[HISS] Ca1 La1 Zn1 [I4mm, No. 107]: density of electronic states g(E) within roughly 0.4 eV on either side of the Fermi level = 0.796 states/eV per atom
[MACE-MPA-0+D3(BJ) (machine-learned potential)] Ge1 S2 [I-42d, No. 122], Cd_Ge center, 1 of 10 replaced: substitution energy E_sub = 1.8 eV
[r²SCAN] C1 Ge1 Si3 [R-3m, No. 166], (11-20)-oriented surface, 7.2 Å slab: WF = 4.9 eV
[MACE-MPA-0 (machine-learned potential)] KCrO2 [P63/mmc] (remark: not the ground state): cell volume per atom = 13 A^3/atom; vs observed: KCrO2 (R-3m): volume 11.97 Å³/atom (diffraction)
[HISS] ZrS2 [R-3m], sheet, 5 layers: computed band-gap energy = 2.3 eV; vs observed: bulk ZrS2 (1T octahedral layered, P-3m1): band gap 1.68 eV
[PBEsol+DMFT] B2 CoGa, Ge_Co center, 1 of 16 replaced: largest long-lived d-shell local moment in the paramagnetic state = 0.315 μB, maximum equal-time d-shell moment = 1.401 μB
[rVV10] Cl2 I1 V1 [Amm2, No. 38], neutral I_i center, 32-atom host supercell: density of electronic states g(E) within roughly 0.4 eV on either side of the Fermi level = 0.590 states/eV per atom, spin polarization near the Fermi level = 79.39 %, total spin magnetic moment of the cell = 13 μB, largest local magnetic moment (spin contribution) = 1.855 μB
[r²SCAN] Ag1 Cu2 P1 S4 [Pmn21, No. 31], Sb_S center (site 1 of 3), 1 of 16 replaced: total spin magnetic moment of the cell = 1 μB, largest local magnetic moment (spin contribution) = 0.176 μB
[HISS] Br4 Cl2 Re1 Tl2 [C2/m, No. 12], (110)-oriented surface, 5.7 Å slab (remark: not the ground state): net magnetic moment μ = 0.3 μB per atom
[r2SCAN+rVV10] Ni1 S6 Ti3 [P-31c, No. 163], Co_Ni center, 1 of 4 replaced: density of electronic states g(E) within roughly 0.4 eV on either side of the Fermi level = 0.448 states/eV per atom
[r²SCAN] Au1 Ba1 Ga2, (11-20) thin film, ≈9-Å-thick layer with the outermost Ga substituted by In, indices in the ordered crystal's lattice basis: density of electronic states g(E) within roughly 0.2 eV on either side of the Fermi level = 0.549 states/eV per atom
[HISS] N2 Sc1 Zr1 [R-3m, No. 166], (10-10)-oriented surface, 9.2 Å slab: WF = 4.1 eV
[GGA-PBEsol] Cl4 F3 H1 K2 V2 [Fmmm, No. 69]: computed band-gap energy = 0.0 eV
[r²SCAN] As1 Ga2 P1 [P21/m, No. 11], (010)-oriented surface, 17.6 Å slab: specific surface energy = 0.9 J/m²
[HSE] Al1 In2 N6 Sc3 [Pm, No. 6], neutral V_N center (site 6 of 6), 48-atom supercell, referenced to the pure elements (remark: doubtful: it includes the strain energy of another functional's geometry): formation enthalpy = 2.4 eV
[r2SCAN+D3(BJ)] Ta1 Ti1 W4 [Cmmm, No. 65]: density of electronic states g(E) within roughly 0.4 eV on either side of the Fermi level = 0.675 states/eV per atom